First-principles data

At the HSE06 level, Sn3Pb2Si3 (P3m1) shows a volume of 30 Å³ per atom.
According to PET-OMAD-S (machine-learned potential), InSn2AgTe4 (Imma, no. 74) (Imma chemical order, 62% hetero-pairs) has a volume of 28 Å³ per atom.
According to r²SCAN+rVV10, C12H12N2S2 (P-1) (at 3 GPa) has a volume of 9 Å³ per atom.
At the MS1 level, TiNi2Ga (P4/mmm) (+0.8% biaxial strain in the (001) plane) shows a volume of 13 Å³ per atom. In experiments on unstrained TiNi2Ga (Fm-3m), the volume is 12.71 Å³/atom (diffraction).
According to r2SCAN, Sn6CuAu3Ni2 (P-31m, no. 162) ((0001) in-plane biaxial strain of -0.5%) has a volume of 20 Å³ per atom.
At the PET-OMat-S (machine-learned potential) level, Zn2Pb3S4Se (R3m, no. 160) (remark: doubtful: it relaxed to a cell whose proportions differ from the given one's by over 8%) shows a volume of 25 Å³ per atom.
According to PBEsol, Al4BaSe7 (C2/c, no. 15) has a volume of 28 Å³ per atom. Measurements on Al4BaSe7 (Pc) find a volume of 25.32 Å³/atom (93 K, diffraction).
At the PBEsol+D3(BJ) level, Sr2SI2 (R-3m, no. 166) shows a volume of 34 Å³ per atom.
At the PBEsol level, Cu2SiP2 (I-42d) shows a volume of 15 Å³ per atom.
At the PBEsol level, EuSrTi2O6 (I-42m) (at 4 GPa) shows a volume of 11 Å³ per atom.
According to r²SCAN+D3(BJ), CdCa2O3 (Immm, no. 71) has a volume of 13 Å³ per atom.
According to rev-vdW-DF2, ZrHfCu4Se6 (Pm, no. 6) has a volume of 22 Å³ per atom.
At the PBEsol level, W5Te8 (C2/m, no. 12) (+0.75% [001] uniaxial strain) shows a volume of 23 Å³ per atom.
According to PBEsol, VMgO3 (Cmcm, no. 63) ((010) in-plane biaxial strain of -1%) has a volume of 14 Å³ per atom. As measured, unstrained VMgO3 (Cmmm) has a volume of 13.88 Å³/atom (diffraction).
At the HSE06 level, Cd2Cu2Cs2Se3S (Cm, no. 8) (+0.75% [100] uniaxial strain) shows a volume of 30 Å³ per atom.
According to r²SCAN+D3(BJ), Nb16CuPt (Cmmm) has a volume of 17 Å³ per atom.
According to SevenNet-l3i5 (machine-learned potential), Na2Ga2GeSn (P-6m2, no. 187) has a volume of 22 Å³ per atom.
At the PET-OMAD-S (machine-learned potential) level, Pb3SeTe2 (I4/mmm, no. 139) shows a volume of 32 Å³ per atom.
According to MACE-MPA-0 (machine-learned potential), SnMg2Se4 (Fd-3m, no. 227) has a volume of 26 Å³ per atom.
At the optPBE-vdW level, ordered CdS0.5Se0.5 (R3m, no. 160) shows a volume of 23 Å³ per atom.
At the r²SCAN+SOC level, Mo5Ti2 (I4/mmm, no. 139) shows a volume of 16 Å³ per atom.
At the LDA level, AgSe (I4/m, no. 87) shows a volume of 22 Å³ per atom.
At the PET-MAD-S 1.6 (machine-learned potential) level, Al2CuInO4 (P-6m2, no. 187) shows a volume of 11 Å³ per atom.
At the MACE-MPA-0 (machine-learned potential) level, Pd7W (I4/mmm, no. 139) shows a volume of 15 Å³ per atom.
At the rev-vdW-DF2 level, ZrSHCl (R3m, no. 160) shows a volume of 17 Å³ per atom.
At the r2SCAN level, BAl6P6Sb (R3m, no. 160) shows a volume of 20 Å³ per atom.
At the r2SCAN level, Zn2MgCa3N2Sb2 (Pm, no. 6) shows a volume of 21 Å³ per atom.
According to PBEsol, ZnCdMg2S4 (P3m1, no. 156) (P3m1 chemical order, 30% hetero-pairs) has a volume of 22 Å³ per atom.
According to PET-OMat-S (machine-learned potential), MnNiY (Pmma, no. 51) has a volume of 17 Å³ per atom.
At the vdW-DF-C09 level, TiPbBa2O6 (Fm-3m, no. 225) ((001) in-plane biaxial strain of +3%) shows a volume of 15 Å³ per atom.
According to LDA, MnLaGe (P4/nmm, no. 129) has a volume of 20 Å³ per atom.
According to PBEsol, FeCo2Ni (I-4m2) (+1.6% biaxial strain in the (001) plane) has a volume of 11 Å³ per atom.